DFT results

compound  symmetry  experiment  theory  result
α-NaAlO₂  -  -  r2SCAN meta-GGA  electronic permittivity by r2SCAN 2.79
CaFe2O4-type SrY₂O₄  -  -  r2SCAN meta-GGA  formation energy -3.63 eV per atom
RbCu₃Se₂  C2  -  r²SCAN+rVV10  magnetic moment 0.00 μB per atom
NdOF  Pnma  NdOF (R-3m): formation enthalpy -4.152 eV/atom (powder, 298 K, oxide melt drop solution calorimetry)  r²SCAN+rVV10  formation energy -4.14 eV per atom